According to MACE-MPA-0 (machine-learned potential), pyrite-type nickel disulphide (Pa-3) has a volume per atom of 14.7 Å3/atom. Experimentally, it has a volume of 15.32 Å³/atom (295 K, diffraction).

According to GGA-PBEsol, TaNbO5 (C2/m) has a volume per atom of 13.8 Å3/atom.